DFT results

SevenNet-l3i5+D3(BJ) (machine-learned potential) run on Li2NiMn3O8 in R-3m, -0.5% biaxial strain in the (0001) plane (remark: not the ground state) finished: volume = 10 Å³ per atom
r2SCAN run on GaHgSeTe in P4/mmm, #123 finished: volume = 25 Å³ per atom
PET-OMat-S (machine-learned potential) run on Sn2CaMg2S5 in I4/mmm, #139 finished: volume = 22 Å³ per atom
PET-MAD-S 1.6 (machine-learned potential) run on TaInK4Cl12 in R-3m, #166 finished: volume = 29 Å³ per atom
PBEsol run on PZT 50/50 in P4mm, #99, (110) plane strained biaxially by +2.4% finished: volume = 14 Å³ per atom
MACE-MPA-0 (machine-learned potential) run on Sn2PbBaS4 in C2/m, #12, (010) plane strained biaxially by +1% finished: volume = 29 Å³ per atom
PBE run on MnS2 in Fd-3m, no spin finished: volume = 16 Å³ per atom [experimental value: MnS2 (Pa-3): volume 18.76 Å³/atom (diffraction)]
PBE run on Li6NCl3 in I4/m, #87 finished: volume = 16 Å³ per atom
PBEsol run on Sn2SrPbO6 in P4/mmm, #123 finished: volume = 13 Å³ per atom
MACE-MPA-0 (machine-learned potential) run on AlGaIn2O6 in R3, #146, -1.2% strain applied along the [1-100] axis finished: volume = 11 Å³ per atom
r2SCAN run on rocksalt niobium nitride finished: volume = 11 Å³ per atom [experimental value: volume 10.57 Å³/atom (diffraction)]
EAM (force field) run on AlCu2Ni in Cmmm, #65, (010) plane strained biaxially by +1.5% (remark: doubtful: it relaxed to a cell whose proportions differ from the given one's by over 8%) finished: volume = 13 Å³ per atom
PBEsol run on Al2NP in P3m1 finished: volume = 15 Å³ per atom
PBEsol run on Hf2Si4C3Ge3 in P3m1, #156 finished: volume = 17 Å³ per atom
PET-OMat-S (machine-learned potential) run on TiMg2SiO6 in R3, #146, +2.4% strain applied along the [11-20] axis finished: volume = 10 Å³ per atom
PBE run on Hg4CdSe5 in I-4m2, #119 finished: volume = 31 Å³ per atom